GGA-PBE gives Ge3Sn3N8 in P-6 a ρ of 5.538 g/cm^3, a nearest-neighbor distance averaged over all atoms of 1.914 Å, a unit-cell parameter a of 8.512 Å, a c of 3.279 Å and a mean bond length between the Sn site and its 4 nearest neighbours of 2.044 Å. GGA-PBEsol gives ScNbSn₄ in I422, tetragonal a ρ of 7.422 g/cm^3, a nearest-neighbor distance averaged over all atoms of 2.909 Å, a unit-cell parameter a of 6.998 Å, a c of 5.598 Å and a mean bond length between the Sn site and its 9 nearest neighbours of 3.213 Å. r²SCAN predicts that Ta₃WS₈ in Cmmm, orthorhombic has a ρ of 6.871 g/cm^3, a nearest-neighbor distance averaged over all atoms of 2.398 Å, a unit-cell parameter a of 8.419 Å, a b lattice parameter of 8.454 Å, a c of 6.676 Å and a mean bond length between the S site and its 3 nearest neighbours of 2.434 Å. r²SCAN predicts that RbMgBi in P4/nmm has a ρ of 4.901 g/cm^3, a nearest-neighbor distance averaged over all atoms of 3.262 Å, a unit-cell parameter a of 4.976 Å, a c of 8.723 Å and a mean bond length between the Rb site and its 9 nearest neighbours of 3.869 Å. GGA-PBE predicts that TlGaSeTe in Ima2, orthorhombic has a ρ of 6.617 g/cm^3 and a nearest-neighbor distance averaged over all atoms of 2.746 Å. r2SCAN+rVV10 predicts that NbW₃S₈ in Pmm2, orthorhombic has a ρ of 6.776 g/cm^3, a nearest-neighbor distance averaged over all atoms of 2.415 Å, a unit-cell parameter a of 3.216 Å, a b lattice parameter of 12.31 Å, a c of 5.576 Å and a mean bond length between the S site and its 3 nearest neighbours of 2.423 Å. In the lab, NaInTe2 (I4/mcm) shows a = 8.33, c = 7.27 Å (diffraction). GGA-PBEsol gives NaInTe2 in I4/mcm a ρ of 5.425 g/cm^3, a nearest-neighbor distance averaged over all atoms of 2.987 Å, a unit-cell parameter a of 8.219 Å, a c of 7.124 Å and a mean bond length between the In site and its 4 nearest neighbours of 2.822 Å. GGA-PBEsol gives KSnF₃ in Pm3̄m, cubic a ρ of 3.544 g/cm^3, a nearest-neighbor distance averaged over all atoms of 2.519 Å, a unit-cell parameter a of 4.652 Å and a mean bond length between the K site and its 12 nearest neighbours of 3.289 Å. GGA-PBEsol gives HgZn in P6̄m2, hexagonal a ρ of 11.61 g/cm^3, a nearest-neighbor distance averaged over all atoms of 2.806 Å, a unit-cell parameter a of 3.241 Å, a c of 4.182 Å and a mean bond length between the Hg site and its 12 nearest neighbours of 3.024 Å. GGA-PBEsol gives MgZnSc4O8 in F-43m a ρ of 4.001 g/cm^3, a nearest-neighbor distance averaged over all atoms of 2.042 Å, a unit-cell parameter a of 8.706 Å and a mean bond length between the Sc site and its 6 nearest neighbours of 2.101 Å. GGA-PBEsol gives AlB4N3Sb2 in Cm a ρ of 4.430 g/cm^3, a nearest-neighbor distance averaged over all atoms of 1.775 Å, a unit-cell parameter a of 12.76 Å, a b lattice parameter of 2.661 Å, a c of 9.291 Å and a lattice parameter β (conventional cell) of 122.3 deg. GGA-PBE gives SrAl₂PbO₆ in Imm2, orthorhombic a ρ of 6.654 g/cm^3, a nearest-neighbor distance averaged over all atoms of 1.994 Å, a unit-cell parameter a of 5.470 Å, a b lattice parameter of 7.648 Å, a c of 5.307 Å and a mean bond length between the Pb site and its 5 nearest neighbours of 2.242 Å. GGA-PBEsol gives Pb₂AlTaO₆ in P4/mmm, tetragonal a ρ of 9.814 g/cm^3, a nearest-neighbor distance averaged over all atoms of 2.082 Å, a unit-cell parameter a of 3.944 Å, a c of 7.814 Å and a mean bond length between the Pb site and its 12 nearest neighbours of 2.788 Å. GGA-PBEsol predicts that Sc₂HfSiO₇ in Cm, monoclinic has a ρ of 4.771 g/cm^3, a nearest-neighbor distance averaged over all atoms of 1.822 Å, a unit-cell parameter a of 6.520 Å, a b lattice parameter of 8.645 Å, a c of 5.149 Å and a lattice parameter β (conventional cell) of 101.6 deg. PBE+D3(BJ) gives InAgP₂O₆ in C2, monoclinic a ρ of 4.819 g/cm^3, a nearest-neighbor distance averaged over all atoms of 1.724 Å, a unit-cell parameter a of 5.330 Å, a b lattice parameter of 9.210 Å, a c of 5.622 Å and a lattice parameter β (conventional cell) of 108.1 deg. GGA-PBEsol predicts that CaMg₂PBi in P3m1, trigonal has a ρ of 4.347 g/cm^3, a nearest-neighbor distance averaged over all atoms of 2.755 Å, a unit-cell parameter a of 4.471 Å, a c of 7.251 Å and a mean bond length between the P site and its 7 nearest neighbours of 2.836 Å. r²SCAN predicts that TaMo in Cmmm has a ρ of 13.73 g/cm^3, a nearest-neighbor distance averaged over all atoms of 2.747 Å, a unit-cell parameter a of 3.224 Å, a b lattice parameter of 4.670 Å, a c of 4.449 Å and a mean bond length between the Ta site and its 14 nearest neighbours of 2.978 Å. GGA-PBEsol predicts that GeAs2S2Te2 in I-4m2 has a ρ of 5.664 g/cm^3, a nearest-neighbor distance averaged over all atoms of 2.654 Å, a unit-cell parameter a of 5.569 Å, a c of 10.24 Å and a mean bond length between the As site and its 6 nearest neighbours of 2.762 Å. Experimentally, FeSi (P213) has a density of 6.09 g/cm³ (cubic, theoretical density) and a = 4.495 Å (cubic B20, X-ray diffraction). GGA-PBE gives epsilon-FeSi a ρ of 6.272 g/cm^3, a nearest-neighbor distance averaged over all atoms of 2.286 Å, a unit-cell parameter a of 4.463 Å and a mean bond length between the Fe site and its 13 nearest neighbours of 2.553 Å. GGA-PBEsol predicts that GeSb₂Se₄ in I4̄m2, tetragonal has a ρ of 5.903 g/cm^3, a nearest-neighbor distance averaged over all atoms of 2.791 Å, a unit-cell parameter a of 5.649 Å, a c of 11.14 Å and an average first-shell bond length around the Se site of 2.817 Å. GGA-PBEsol gives K₂CoPtF₆ in P4/mmm, tetragonal a ρ of 5.050 g/cm^3 and a nearest-neighbor distance averaged over all atoms of 2.194 Å. rev-vdW-DF2 gives MgGe₂Sn₃O₆ in P4mm, tetragonal a ρ of 5.137 g/cm^3, a nearest-neighbor distance averaged over all atoms of 2.124 Å, a unit-cell parameter a of 3.791 Å, a c of 13.98 Å and a mean bond length between the Ge site and its 4 nearest neighbours of 2.128 Å. Measurements on Cd2Sb2O7 (Fd-3m) find a = 10.18 Å (cubic, romeite type). GGA-PBEsol gives Cd₂Sb₂O₇ in Fd3̄m, cubic a ρ of 6.993 g/cm^3, a nearest-neighbor distance averaged over all atoms of 2.053 Å, a unit-cell parameter a of 10.33 Å and a mean bond length between the Sb site and its 6 nearest neighbours of 1.984 Å. DFT-LDA gives Mg₂CdHg₂Te₅ in I4̄m2, tetragonal a ρ of 6.027 g/cm^3, a nearest-neighbor distance averaged over all atoms of 2.774 Å, a unit-cell parameter a of 4.562 Å, a c of 31.78 Å and a mean bond length between the Te site and its 4 nearest neighbours of 2.780 Å.